Calculated properties

Within r2SCAN+rVV10, Y2CF2 [P-3m1, no. 164] is found to have a binding energy EB of the indirect exciton screened by both electronic and ionic polarisation of 0.0289 eV, a lowest exciton binding energy including phonon screening of 0.0289 eV, a ground-state exciton radius with lattice screening of 9.8 Å, a phonon-screening-induced relative reduction in Eb of the lowest exciton of 84 % and a 90th-percentile phonon energy weighted by contribution to ionic screening of 73 meV.
BaY2NiO5 [Immm, no. 71] was studied in r2SCAN+U, where its mean atomic volume equals 13.7 A^3/atom. Experiment gives it a volume of 13.63 Å³/atom (diffraction).
Sc4OsCl4 [C2/c, no. 15] was studied in r2SCAN, where its isotopically pure average lattice thermal conductivity at 300 K (r2SCAN, BTE) equals 2.78 W/(m·K) and its τ_4ph⁻¹/τ_tot⁻¹ for heat-carrying modes (r2SCAN-BTE, T = 300 K) equals 5 %.
Within HSE06, Cu2Hg2AsI3 [P-4m2] is found to have a net magnetization of 0.00 Bohr magnetons per atom.
PrBiO3 [Pnma, no. 62] was studied in r2SCAN, where its electronic contribution to the dielectric constant equals 5.90, its lowest optical phonon frequency ω_opt(Γ) equals -169 cm-1 and its highest zone-centre vibrational frequency including the LO shift equals 561 cm-1.
Ba2GeBr6 [P31m, no. 157] was studied in r2SCAN+rVV10, where its largest squared coupling factor of the longitudinal thickness mode equals 2.8 %, its maximum longitudinal piezoelectric coefficient d33 equals 11.5 pC/N, its largest e33 over all crystal orientations equals 0.37 C/m², its maximum longitudinal piezoelectric voltage coefficient equals 114.0 mV m/N, its hydrostatic piezoelectric strain constant equals 4.6 pC/N and its maximum shear-mode piezoelectric charge coefficient equals 21.6 pC/N.
Within r2SCAN, NaHgBi [P63mc, no. 186] is found to have a net magnetization of 0.00 Bohr magnetons per atom.
KMn2AuP2 [I4mm] was studied in r2SCAN+rVV10, where its net magnetization equals 0.00 Bohr magnetons per atom.
SrAs [P-62m] was studied in r2SCAN+rVV10, where its ρ equals 4.42 g/cm3, its decomposition energy ΔEd (compound minus competing phases) equals -22 meV/atom and its cohesive energy Ec equals 3.80 eV/atom.
PbTiTeO6 [P312, no. 149] was studied in r2SCAN, where its mean atomic volume equals 14.1 A^3/atom.
Within r2SCAN with spin-orbit coupling, K2AuBi [P63/mmc, no. 194] is found to have an E_inv (r2SCAN, negative for inverted bands) of -4.43 eV.
ordered Ta0.5Nb0.5NBr [Pmm2, no. 25] was studied in r2SCAN+rVV10, where its minimum plasma frequency over polarization directions equals 0.28 eV, its solar absorption efficiency of a flat surface equals 59 %, its localised surface plasmon Q factor (−ε1/ε2) for 633 nm light equals 0.00 and its spectral reflectance at 633 nm equals 45 %.
NbSn2 [Fddd, no. 70] was studied in r2SCAN+rVV10, where its solar absorption efficiency of a flat surface equals 45 %, its localised surface plasmon Q factor (−ε1/ε2) for 1550 nm light equals 0.36, its spectral reflectance at 1550 nm equals 72 % and its reflectance difference between polarizations at 1550 nm equals 11 points.
GaTeI [Pmn21] was studied in HSE06, where its calculated minimum direct band gap equals 2.52 eV.
Ta2NbAlB8 [P6/mmm, no. 191] was studied in r2SCAN, where its ΔEf equals -0.54 eV/atom.
Within PBEsol, Na2HPO4 [Pmn21, no. 31] is found to have a ΔEf of -2.05 eV/atom. In the lab, Na2HPO4 (P21/m) shows a formation enthalpy of -1755 kJ/mol (298 K).
Within r2SCAN+rVV10, BaCu6P2 [I4/mmm, no. 139] is found to have a ρ of 6.83 g/cm3, a decomposition energy ΔEd (compound minus competing phases) of 28 meV/atom, a cohesive energy Ec of 4.15 eV/atom and a Fermi-level density of states of 0.46 per eV per atom.
ordered Cd0.5Zn0.5Se2C2N2 [P1, no. 1] was studied in r2SCAN, where its mean atomic volume equals 24.4 A^3/atom. Experiment gives Cd0.5Zn0.5Se2C2N2 (I-4) a volume of 21.24 Å³/atom (291 K, diffraction).
Within r2SCAN, BaGaSbO [Cmcm, no. 63] is found to have a mean effective mass m* of the heavier charge carrier of 0.58 m_0.
BaPtBi [P213] (wavelength: 633, thickness: 10) was studied in PBEsol, where its CIELAB chroma C*ab equals 3, its solar absorption efficiency of a flat surface equals 53 %, its luminous transmittance in daylight (10 nm film) equals 38 %, its hyperbolic bandwidth equals 0.00 eV, its reflectance difference between polarizations at 633 nm equals 0 points and its spectrally averaged (400–700 nm) volume-normalised absorption of a small nanosphere in water equals 18.6 μm² per μm³.
ordered GeI0.5Cl3.5 [Cm, no. 8] was studied in the Bethe-Salpeter equation (on r2SCAN's bands), where its BSE binding energy of the lowest singlet exciton equals 2.022 eV, its splitting between the lowest singlet and the lowest bright exciton equals 1134 meV, its total oscillator strength of the lowest bright exciton equals 0.12 per nm³, its lowest bright exciton oscillator strength for optimally polarised light equals 0.4 per nm³ and its ΔEST equals 473.8 meV.
Within r2SCAN+rVV10, Ba2SrBiN [Amm2, no. 38] is found to have a ρ of 6.11 g/cm3, a decomposition energy ΔEd (compound minus competing phases) of 62 meV/atom and a cohesive energy Ec of 3.78 eV/atom.
KScP2O7 [R3m, no. 160] was studied in r2SCAN, where its net magnetization equals 0.00 Bohr magnetons per atom.
Na2LiSbSe3 [P213] was studied in r2SCAN+rVV10, where its ΔEf equals -0.97 eV/atom.
NaN3 [R-3m, no. 166] was studied in HSE06, where its electronic contribution to the dielectric constant equals 2.23, its lowest optical phonon frequency ω_opt(Γ) equals 119 cm-1 and its highest zone-centre vibrational frequency including the LO shift equals 2327 cm-1. As measured, it has an electronic permittivity of 2.2.
LiBBr4 [Cmcm, no. 63] was studied in rev-vdW-DF2, where its mean atomic volume equals 24.7 A^3/atom.
Lu4RuOs [P4/mmm, no. 123] was studied in PBEsol with the coupling to phonons, where its γ equals 6.27 mJ/(mol K²).
BaCdO2 [Pnma, no. 62] was studied in r2SCAN, where its ΔEf equals -2.05 eV/atom.
Within PBEsol, Pt2CuAg [R-3m] is found to have a net magnetization of 0.00 Bohr magnetons per atom.
Within r2SCAN+rVV10, CsVOF4 [P4, no. 75] is found to have a pressure derivative of the average refractive index (dn/dP) of 30.42 10⁻³ per GPa, a maximum stress-optic coefficient of 19.8 per TPa, a maximum acousto-optical figure of merit n⁶p²/(ρv³) for longitudinal sound waves of 39.66 10⁻¹⁵ s³/kg and a largest Brillouin scattering figure of merit n⁷p²/ρv of 199.7 10⁻⁹ m² s/kg.
Ba2InO3Cl [P4/nmm, no. 129] was studied in r2SCAN+rVV10, where its ΔEf equals -2.66 eV/atom.
Within r2SCAN+rVV10, ordered Na0.5Li0.5SiC2 [P3m1, no. 156] is found to have a calculated Kane energy EP of the lowest direct interband transition of 5.48 eV.